DFT results

## tetragonal AgCsCl2
r2SCAN results
density: 4.089 g/cm³
mean distance to the nearest neighbour: 2.804 Å
lattice constant a: 5.067 Å
lattice constant c: 9.860 Å
mean distance from the Cl site to its first shell of neighbours: 2.676 Å

## Hf2NSe (space group P63/mmc)
r2SCAN results
density: 12.12 g/cm³
mean distance to the nearest neighbour: 2.390 Å
lattice constant a: 3.419 Å
lattice constant c: 12.18 Å
mean distance from the N site to its 6 nearest neighbours: 2.266 Å

## CuInAsO4 (space group I-4)
r2SCAN results
density: 5.333 g/cm³
mean distance to the nearest neighbour: 1.853 Å
lattice constant a: 5.804 Å
mean distance from the In site to its 4 nearest neighbours: 2.333 Å

## NbZrCSi (space group P-3m1)
r2SCAN results
density: 6.190 g/cm³
mean distance to the nearest neighbour: 2.369 Å
lattice constant a: 3.273 Å
lattice constant c: 12.97 Å
mean distance from the Si site to its 6 nearest neighbours: 2.755 Å

## Gd3C (space group Immm)
PBEsol results
density: 7.996 g/cm³
mean distance to the nearest neighbour: 2.466 Å
lattice constant a: 3.563 Å
lattice constant b: 5.010 Å
lattice constant c: 11.26 Å
mean distance from the Gd site to its 2 nearest neighbours: 2.470 Å

## Ba2PbS3 (space group P-3m1)
r2SCAN results
density: 5.179 g/cm³
mean distance to the nearest neighbour: 3.118 Å
lattice constant a: 4.448 Å
lattice constant c: 10.82 Å
mean distance from the Ba site to its 6 nearest neighbours: 3.174 Å

## Ga4AsBi3 (space group I-42m)
r2SCAN results
density: 6.915 g/cm³
mean distance to the nearest neighbour: 2.588 Å
lattice constant a: 6.180 Å
lattice constant c: 12.33 Å
mean distance from the Bi site to its 4 nearest neighbours: 2.738 Å

## TaCa2RbO5 (space group Immm)
r2SCAN results
density: 5.348 g/cm³
mean distance to the nearest neighbour: 2.174 Å
lattice constant a: 3.988 Å
lattice constant b: 6.070 Å
lattice constant c: 10.94 Å
mean distance from the Ca site to its 7 nearest neighbours: 2.482 Å

## CdHf3N4 (space group Pm-3m)
PBEsol results
density: 12.41 g/cm³
mean distance to the nearest neighbour: 2.275 Å
lattice constant a: 4.549 Å
mean distance from the Cd site to its 6 nearest neighbours: 2.275 Å

## Ga2BN2Sb (space group Cm)
PBEsol results
density: 5.516 g/cm³
mean distance to the nearest neighbour: 1.832 Å
lattice constant a: 13.35 Å
lattice constant b: 2.903 Å
lattice constant c: 4.813 Å
β of the conventional cell: 104.5 °

## Sn3Ge2Pb7 (space group Cm)
r2SCAN results
density: 7.311 g/cm³
mean distance to the nearest neighbour: 2.806 Å
lattice constant a: 15.74 Å
lattice constant b: 4.674 Å
lattice constant c: 13.38 Å
β of the conventional cell: 115.7 °

## SnGeS4 (space group I-4)
r2SCAN results
density: 3.335 g/cm³
mean distance to the nearest neighbour: 2.254 Å
mean distance from Ge to its 4 nearest neighbours: 2.222 Å
mean distance from Sn to its 4 nearest neighbours: 2.419 Å

## AgAuCu3 (space group C2/c)
r2SCAN results
density: 11.79 g/cm³
mean distance to the nearest neighbour: 2.644 Å
lattice constant a: 4.638 Å
lattice constant b: 13.66 Å
lattice constant c: 4.664 Å
β of the conventional cell: 109.2 °

## Ga2Na2S3Se (space group C2)
HSE06 results
density: 3.123 g/cm³
mean distance to the nearest neighbour: 2.420 Å
lattice constant a: 11.30 Å
lattice constant b: 6.324 Å
lattice constant c: 6.404 Å
β of the conventional cell: 123.1 °

## Al5ScN6 (space group P31m)
r2SCAN results
density: 3.326 g/cm³
mean distance to the nearest neighbour: 1.899 Å
lattice constant a: 5.515 Å
lattice constant c: 5.001 Å
mean distance from the Sc site to its 4 nearest neighbours: 2.095 Å

## Ti3GeO8 (space group Pmmm)
r2SCAN results
density: 4.693 g/cm³
mean distance to the nearest neighbour: 1.927 Å
lattice constant a: 2.924 Å
lattice constant b: 6.444 Å
lattice constant c: 6.464 Å
mean distance from the Ti site to its 6 nearest neighbours: 1.951 Å

## AlGaInP3 (space group Cmc21)
r2SCAN results
density: 3.817 g/cm³
mean distance to the nearest neighbour: 2.391 Å
lattice constant a: 3.950 Å
lattice constant b: 20.62 Å
lattice constant c: 6.505 Å
mean distance from the P site to its 4 nearest neighbours: 2.431 Å

## Cu2TlBSe4 (space group I-4)
r2SCAN results
density: 6.479 g/cm³
mean distance to the nearest neighbour: 2.252 Å
lattice constant a: 5.536 Å
lattice constant c: 11.01 Å
mean distance from B to its 4 nearest neighbours: 2.094 Å
mean distance from Tl to its 4 nearest neighbours: 2.677 Å

## AuC2N3 (space group Cmcm)
HSE06+D3 results
density: 4.787 g/cm³
mean distance to the nearest neighbour: 1.312 Å
lattice constant a: 3.552 Å
lattice constant b: 6.179 Å
lattice constant c: 16.63 Å
mean distance from the Au site to its 2 nearest neighbours: 1.954 Å

## Ga2Al4N3P3 (space group Cm)
r²SCAN+D3(BJ) results
density: 3.517 g/cm³
mean distance to the nearest neighbour: 2.030 Å
lattice constant a: 5.996 Å
lattice constant b: 10.40 Å
lattice constant c: 6.117 Å
β of the conventional cell: 108.9 °

## Co2NbTaGe2 (space group P-4m2)
r2SCAN results
density: 9.799 g/cm³
mean distance to the nearest neighbour: 2.454 Å
mean distance from Nb to its 4 nearest neighbours: 2.454 Å
mean distance from Ta to its 4 nearest neighbours: 2.454 Å

## marcasite-type osmium diphosphide
r2SCAN results
density: 9.436 g/cm³
mean distance to the nearest neighbour: 2.277 Å
lattice constant a: 5.100 Å
lattice constant b: 5.911 Å
lattice constant c: 2.944 Å
mean distance from the P site to its 4 nearest neighbours: 2.341 Å
observed: density = 9.541 g/cm³ (x-ray), a = 5.084, b = 5.874, c = 2.904 Å (single crystal, 120 K, single-crystal X-ray diffraction, on the paper's own axes)

## ScAg5 (space group P4/mmm)
r2SCAN results
density: 8.921 g/cm³
mean distance to the nearest neighbour: 2.864 Å
lattice constant a: 3.435 Å
lattice constant c: 9.216 Å
mean distance from the Sc site to its 12 nearest neighbours: 3.033 Å

## Be2Pb4S3Se3 (space group C2/m)
r2SCAN results
density: 5.952 g/cm³
mean distance to the nearest neighbour: 2.527 Å
lattice constant a: 6.623 Å
lattice constant b: 12.85 Å
lattice constant c: 8.218 Å
β of the conventional cell: 109.7 °

## Zr2S3Se (space group P3m1)
rev-vdW-DF2 results
density: 4.300 g/cm³
mean distance to the nearest neighbour: 2.606 Å
lattice constant a: 3.589 Å
lattice constant c: 12.38 Å
mean distance from the Zr site to its 6 nearest neighbours: 2.618 Å

## TiC (space group I4/mmm)
r2SCAN results
density: 4.906 g/cm³
mean distance to the nearest neighbour: 2.164 Å
lattice constant a: 3.060 Å
lattice constant c: 4.329 Å
mean distance from the C site to its 9 nearest neighbours: 2.463 Å
observed: TiC (cubic, Fm-3m): density = 4.94 g/cm³ (single crystal, 298 K)

## Sr3BN3 (space group P4/mmm)
r2SCAN results
density: 4.268 g/cm³
mean distance to the nearest neighbour: 1.993 Å
lattice constant a: 3.825 Å
lattice constant c: 8.396 Å
mean distance from the Sr site to its first shell of neighbours: 2.664 Å

## Ta2C (space group P-31m)
r2SCAN results
density: 15.01 g/cm³
mean distance to the nearest neighbour: 2.179 Å
lattice constant a: 5.405 Å
lattice constant c: 4.906 Å
mean distance from the Ta site to its 3 nearest neighbours: 2.182 Å
observed: Ta2C (hexagonal): density = 15.1 g/cm³ (298 K)

## SnLiAs (space group P63mc)
r2SCAN results
density: 4.839 g/cm³
mean distance to the nearest neighbour: 2.832 Å
lattice constant a: 4.957 Å
lattice constant c: 6.468 Å
mean distance from the Sn site to its 7 nearest neighbours: 3.011 Å

## BaSeWO6 (space group P3)
PBEsol results
density: 5.854 g/cm³
mean distance to the nearest neighbour: 1.860 Å
lattice constant a: 5.435 Å
lattice constant c: 5.501 Å
mean distance from the Se site to its 3 nearest neighbours: 1.761 Å

## AlZr2Sc (space group P4/mmm)
r2SCAN results
density: 4.889 g/cm³
mean distance to the nearest neighbour: 3.013 Å
lattice constant a: 3.112 Å
lattice constant c: 8.923 Å
mean distance from the Sc site to its 12 nearest neighbours: 3.234 Å

## ScLaCN2O2 (space group P3m1)
HSE06 results
density: 4.291 g/cm³
mean distance to the nearest neighbour: 1.757 Å
lattice constant a: 3.750 Å
lattice constant c: 8.132 Å
mean distance from the Sc site to its 4 nearest neighbours: 2.170 Å